crystal  space group  system  theory  remark  result  lab value
CaFePtSi2  I-4m2, tetragonal  -  DFT (LDA)  -  heat of formation -0.8 eV per atom  -
Hf3CuCo2  P-3m1, trigonal  -  PET-OMat-S (machine-learned potential)  -  modulus of rigidity (Hill average) 45.23 GPa; E_Hill 122.9 GPa; C11 207.0 GPa; C12 116.5 GPa; C13 113.5 GPa; C33 204.6 GPa  -
NiAs-type AlAs  P63/mmc  -1% biaxial strain in the (0001) plane  DFT (LDA)  -  computed band gap 0.0 eV  unstrained AlAs (F-43m): band gap 2.16 eV (approximate)
Sn4GeSSe9  Cm, monoclinic  -  AK13  -  harmonic average of the effective mass of holes over crystal directions 0.524 m0  -
ScHfIn4  F-43m, cubic  -  PET-OMAD-S (machine-learned potential)  without LO-TO splitting  highest optical phonon frequency at Γ 266 cm⁻¹  -
Li7Ni2  P-31m, trigonal  lattice fixed to that of Li7Au2  BEEF-vdW  -  mean density of states in a window of roughly ±0.2 eV centred on EF 0.635 states/eV per atom  -
FeCo4Si2  R-3m, rhombohedral  -  BLYP  -  net spin moment 0.6 μB per atom  -
ZrSn2PtSe8  P2/m, monoclinic  at a pressure of 2 GPa  rev-vdW-DF2  -  V/N 24 Å^3/atom  -
corundum-type indium oxide  R-3c, rhombohedral  applied [1-100]–[11-20] shear of +4.5%  DFT-PBEsol  -  computed band gap 1.1 eV  unstrained In2O3 (corundum (α), R-3c): optical gap 3.7 eV
CuAgGa4As2Te4  C222, orthorhombic  at a pressure of 4 GPa  DFT-HSE06  -  lattice parameter a 5.799 Å; length of lattice vector b 18.06 Å; lattice constant c 5.801 Å; crystal density 6.071 g cm⁻³; ⟨dNN⟩ 2.500 Å; minimum first-shell coordination distance d_min of Ga 2.444 Å  -
MgTlO6I  P312  -  SevenNet-0 (machine-learned potential)  -  heat of formation -1.0 eV per atom  -
UIr  P2_1/c, monoclinic  +3% strain applied along the [010] axis  DFT-PBEsol  -  mean density of states in a window of roughly ±0.4 eV centred on EF 2.465 states/eV per atom; electron spin polarization in an energy window around EF 44.37 %; maximum site-projected spin moment 1.226 μB; E_strain 3.098 meV/atom; uniaxial stress (+ tensile, − compressive) 1.821 GPa  unstrained UIr (P21/c): ordered moment 0.6 μB (for U)
Y4GaScN6  C2/m, monoclinic  -  DFT-HSE06  -  computed min. direct gap 2.305 eV  -
Sb2SO6  Ccce, orthorhombic  -  SevenNet-l3i5 (machine-learned potential)  without LO-TO splitting  highest optical phonon frequency at Γ 1010 cm⁻¹  -
CsKIn2F6  R3, rhombohedral  +0.8% biaxial strain parallel to (10-10)  DFT-r2SCAN  doubtful  electron band mass 0.91 m0  -
LiLuNiGe  F-43m, cubic  -  DFT-r2SCAN  -  frequency of the lowest Γ-point optical mode (negative values denote imaginary frequencies) 160.2 cm⁻¹  -